Simulation summary

Within optB88-vdW, the (110) face of SiO$_2$ (I$\bar{4}$) (18.8 Å slab) is found to have an ionisation energy of 8.30 eV. In experiments on SiO2 (amorphous), the ionisation energy is 9.4 eV. Within PBE, the (100) face of ordered SrZr$_{0.5}$Ti$_{0.5}$O$_3$ (I4/m) (5.6 Å slab) is found to have an ionisation energy of 5.42 eV. Within PBE, the (11$\bar{2}$0) face of ordered CuAl$_{0.5}$Ga$_{0.5}$O$_2$ (P$\bar{3}$m1) (7.4 Å slab) is found to have an ionisation energy of 4.73 eV. Within PBEsol, the (010) face of NbVO$_5$ (Cm) (7.4 Å slab) is found to have an ionisation energy of 6.96 eV. The (010) face of InGaAlBSb$_4$ (Cm) (8.5 Å slab) was studied in PBE, where its ionisation energy equals 4.78 eV. The (11$\bar{2}$0) face of ordered Sn$_{0.25}$Ge$_{0.75}$ (R3m) (H-capped slab of thickness 4.2 Å) was studied in LDA, where its ionisation energy equals 4.97 eV. Within r²SCAN+D3(BJ), the (100) surface of Cd2ZnSSe2 (I-4m2) (6.3 Å film) is found to have an ionisation energy of 5.83 eV. Within HSE06@PBE, the (11$\bar{2}$0) face of Al$_3$P$_2$As (P3m1) (7.8 Å slab) is found to have an ionisation energy of 6.05 eV. The (11-20) surface of wurtzite CdS (P63mc) (8.4 Å film) was studied in PBE, where its ionisation energy equals 6.13 eV. Experimentally, CdS (P63mc) has an ionisation energy of 7.21 eV. Within PBE, the (010) surface of Au2O3 (Fdd2) (9.6 Å film) is found to have an ionisation energy of 6.32 eV. Within PBEsol, the (100) surface of Zn6SeTe5 (C2) (12.7 Å film) is found to have an ionisation energy of 5.20 eV. Within PBE+D3(BJ), the (010) face of PbSn$_2$O$_3$ (P2$_1$/m) (7.9 Å slab) is found to have an ionisation energy of 4.40 eV. The (11$\bar{2}$0) face of ordered Ga$_{0.75}$Al$_{0.25}$As (P3m1) (6.1 Å slab) was studied in PBEsol, where its ionisation energy equals 5.31 eV. Within PBE+D3(BJ), the (11$\bar{2}$0) face of CuPt-ordered In$_{0.5}$Al$_{0.5}$P (R3m) (4.0 Å slab) is found to have an ionisation energy of 5.62 eV. Within PBEsol, the (001) face of K$_3$SbS$_4$ (I$\bar{4}$3m) (7.7 Å slab) is found to have an ionisation energy of 5.85 eV. Within PBE+D3(BJ), a nanosheet of ordered W$_{0.5}$Mo$_{0.5}$SSe (Cm) (layer count 1) is found to have an ionisation energy of 5.43 eV. Within HSE06, a (001)-oriented film of PbF$_2$ (around 8 angstroms thick, outermost lead swapped out for cadmium) is found to have an ionisation energy of 8.25 eV. Within rev-vdW-DF2, the (10$\bar{1}$0) face of wurtzite ZnSe (P6$_3$mc) (13.8 Å slab) is found to have an ionisation energy of 5.78 eV. In the lab, ZnSe (F-43m) shows an ionisation energy of 6.7 eV (approximate). A nanosheet of InS was studied in LDA, where its ionisation energy equals 6.61 eV. Within PBEsol, the (10$\bar{1}$1) face of Ga$_2$Se$_3$ (R$\bar{3}$c) (8.0 Å slab) is found to have an ionisation energy of 5.77 eV. A nanosheet of HfS$_2$ (P6$_3$/mmc) (2-layer slab) was studied in LDA, where its ionisation energy equals 6.72 eV. Within PBEsol, the (11$\bar{2}$0) face of CdSiCS (P3m1) (10.0 Å slab) is found to have an ionisation energy of 4.84 eV. The (001) surface of LiI (Fm-3m) (11.8 Å film) was studied in LAK, where its ionisation energy equals 6.33 eV. In the lab, LiI (Fm-3m) shows an ionisation energy of 7.3 eV (photoemission threshold). Within LAK, the (001) face of CdSnO$_3$ (C2/m) (14.1 Å slab) is found to have an ionisation energy of 7.25 eV. Within MS2, a nanosheet of 2H ε-GaSe (2-layer slab) is found to have an ionisation energy of 5.67 eV. In experiments on GaSe (P-6m2), the ionisation energy is 5.4 eV (ultraviolet photoemission in ultrahigh vacuum). Within PBEsol, the (100) surface of GaNO4 (I-4) (4.5 Å film) is found to have an ionisation energy of 7.78 eV. Within LDA, the (10$\bar{1}$0) face of InAlS$_3$ (P6$_3$/mmc) (10.2 Å slab) is found to have an ionisation energy of 5.94 eV. Within HSE06@PBE, the (110) face of ordered Sn$_{0.25}$Si$_{0.25}$Ge$_{0.5}$ (I$\bar{4}$2d) (H-capped slab of thickness 8.4 Å) is found to have an ionisation energy of 4.83 eV. Within PBE, the (010) face of CuTe$_2$Br (P2$_1$/c) (12.0 Å slab) is found to have an ionisation energy of 5.45 eV. Within PBE, the (11$\bar{2}$0) face of AuCuI$_2$ (P3m1) (4.4 Å slab) is found to have an ionisation energy of 4.95 eV. The (100) face of GaAlWO$_6$ (P$\bar{4}$2$_1$m) (4.6 Å slab) was studied in PBEsol, where its ionisation energy equals 7.58 eV. A nanosheet of ordered GeS$_{0.25}$Te$_{0.5}$Se$_{0.25}$ was studied in PBEsol, where its ionisation energy equals 4.18 eV.